{"formula": "MoCo", "sg": "P-6m2, hexagonal", "xc": "r2SCAN", "calculated Eg [eV]": 0.0}
{"formula": "LiAlW2O8", "sg": "P2", "case": "-2.25% biaxial strain in the (100) plane, other dimensions held", "xc": "PBE", "calculated Eg [eV]": 3.1}
{"formula": "Sn2CSi5", "sg": "Cmm2, orthorhombic", "case": "at 1 GPa", "xc": "PBE+D3", "calculated Eg [eV]": 0.0}
{"formula": "ordered Zr0.5Ti0.5Si0.5Ge0.5", "sg": "Pm, monoclinic", "xc": "SCAN", "calculated Eg [eV]": 0.0}
{"formula": "BiSbTe3", "case": "2D slab, -0.75% biaxial strain in its plane", "xc": "HSE06@PBE", "calculated Eg [eV]": 1.2}
{"formula": "half-Heusler TiCoSb", "sg": "F-43m, cubic", "case": "-1.2% uniaxial strain along [110]", "xc": "PBEsol", "calculated Eg [eV]": 1.0}
{"formula": "LiMgAuSn", "sg": "F-43m", "xc": "WC", "calculated Eg [eV]": 0.0}
{"formula": "CaPbTi2O6", "sg": "P4mm, tetragonal", "xc": "HSE06", "calculated Eg [eV]": 3.0}
{"formula": "ordered Hf0.25Ti0.75O2", "sg": "Cmmm, orthorhombic", "case": "-0.5% biaxial strain in the (001) plane", "xc": "HSE06", "calculated Eg [eV]": 3.5}
{"formula": "FeSi-type RuSi", "case": "+3% uniaxial strain along [111], other dimensions held", "expt.": "unstrained RuSi (P213): band gap = 0.26 eV (electrical transport)", "xc": "HSE06@PBE", "remark": "doubtful: the step to a band edge, which was taken from another method's bands, may not hold here", "calculated Eg [eV]": 0.3}
{"formula": "ordered In0.5Ga0.5Te", "case": "2D slab", "xc": "r2SCAN+rVV10", "calculated Eg [eV]": 1.7}
{"formula": "SnPt2S6", "sg": "P-3m1, trigonal", "case": "-1% biaxial strain in the (0001) plane", "xc": "HSE06", "calculated Eg [eV]": 1.0}
{"formula": "beta-GaS", "sg": "P6_3/mmc, hexagonal", "case": "+3% biaxial strain in the (0001) plane", "expt.": "unstrained GaS (P63/mmc): band gap = 2.5 eV", "xc": "vdW-DF-C09", "calculated Eg [eV]": 0.9}
{"formula": "ordered W0.75Mo0.25", "sg": "Cmmm, orthorhombic", "xc": "WC", "calculated Eg [eV]": 0.0}
{"formula": "HfSi4C5", "sg": "I-4, tetragonal", "xc": "PW91", "calculated Eg [eV]": 1.8}
{"formula": "VMoSTe3", "sg": "P3m1, trigonal", "xc": "r2SCAN", "remark": "doubtful: so small a gap may close between the k-points", "calculated Eg [eV]": 0.1}